Simulation summary

Compound  Space group  Case  lab value  Theory  Remark  Result
CrFeCl$_3$Br$_3$  R3, rhombohedral  -  -  DFT (LDA)  -  highest spin moment of any atom 3.641 μ_B
Li$_2$PdH$_4$  I4/mmm, tetragonal  -  -  DFT (r2SCAN)  -  VRH shear modulus G 12.33 GPa; modulus of elasticity (Hill average) 32.74 GPa; C$_{11}$ 89.03 GPa; C$_{12}$ 5.87 GPa; C$_{13}$ 6.91 GPa
copper pyroarsenate  C2, monoclinic  (100) biaxial strain, ε = +2%  -  DFT-PBE  not the ground state  N(E) within ~0.4 eV of E$_F$ 0.169 states/eV per atom; near-E$_F$ spin polarization 1.49 %; highest spin moment of any atom 0.576 μ_B; mean biaxial stress (tension positive) 2.283 GPa
Sc$_5$GaN$_6$  C2/m, monoclinic  -  -  PET-MAD-S 1.6+D3(BJ) (machine-learned potential)  -  VRH shear modulus G 152.3 GPa; modulus of elasticity (Hill average) 367.5 GPa; Poisson's ratio ν$_H$ in the Hill approximation 0.206; polycrystalline longitudinal elastic wave velocity v$_l$ 9.241 km/s; polycrystalline transverse sound velocity 5.621 km/s; elastic-constant Debye temperature T$_D$ 834.7 K
A15 trivanadium silicide  -  -  volume = 13.15 Å³/atom (diffraction)  DFT-PBE  -  average volume per atom 13.0 Å^3/atom
rock-salt CrN  Fm-3m  -  CrN (Fm-3m): highest zone-centre phonon = 403 cm⁻¹ (film, 300 K, far-infrared ellipsometry)  DFT-PBEsol  not the ground state; without LO-TO splitting  highest-frequency Γ mode without LO–TO splitting 286 1/cm
ordered MoSe$_{0.5}$Te$_{1.5}$  P3m1, trigonal  (0001) biaxial strain, ε$_∥$ = +1.5%, ε$_⊥$ = 0  -  hybrid DFT (HSE06)  -  calculated band gap 0.82 eV
ordered Sn$_{0.25}$Ge$_{0.75}$O$_2$  C2/m, monoclinic  (001) biaxial strain, ε = +0.5%  -  SevenNet-0 (machine-learned potential)  -  average volume per atom 10.5 Å^3/atom
ordered Si$_{0.5}$Ge$_{0.5}$  C2/c, monoclinic  at 1.5 GPa  -  DFT (r2SCAN)  -  harmonic average of the effective mass of holes over crystal directions 0.164 m_e
ordered Ge$_{0.25}$Si$_{0.75}$  C2/m, monoclinic  at 4 GPa  Ge0.25Si0.75 (diamond-type random alloy, Fd-3m): highest zone-centre phonon = 502 cm⁻¹ (film, 300 K, Raman scattering)  PET-OMat-S (machine-learned potential)  without LO-TO splitting  highest-frequency Γ mode without LO–TO splitting 519 1/cm
MnMg$_2$In  Fm$\bar{3}$m, cubic  -  -  DFT (LDA)  -  magnetization M 0.98 Bohr magnetons per atom
FeCoNi  P3m1, trigonal  -  -  DFT-PBEsol  -  ω$_p$ ∥ c 5.221 eV; ⟨ρλ⟩ (orientational average) 6.692 10⁻¹⁶ Ω m²; ρλ figure of merit for basal-plane transport 5.987 10⁻¹⁶ Ω m²; ρλ along the c-axis 8.756 10⁻¹⁶ Ω m²
Ga$_5$Cl$_9$  R$\bar{3}$c, rhombohedral  at 6 GPa  -  DFT (LDA)  -  conduction-band effective mass 0.46 m_e
ordered ZnS$_{0.5}$Te$_{0.5}$  P$\bar{4}$m2, tetragonal  (110) biaxial strain, ε = -2.25%  -  DFT-PBE  -  conduction-band effective mass 0.12 m_e
rock-salt HfC  Fm-3m  -  shear modulus = 179 GPa (rock salt), Young's modulus = 424.4 GPa (ceramic, 298 K, sample density 11.94 g/cm3), C11 = 500 GPa, C12 = 114 GPa (B1 NaCl, 298 K), C44 = 180 GPa (B1 NaCl, 298 K)  revPBE  -  N(E) within ~0.2 eV of E$_F$ 0.139 states/eV per atom; VRH shear modulus G 182.5 GPa; modulus of elasticity (Hill average) 436.0 GPa; C$_{11}$ 498.6 GPa; C$_{12}$ 107.1 GPa; C$_{44}$ 174.2 GPa
NbN  P-62m  -  NbN (phase not stated): formation enthalpy = -235.9 kJ/mol (298 K)  PW91  -  formation energy per atom -1.43 eV/atom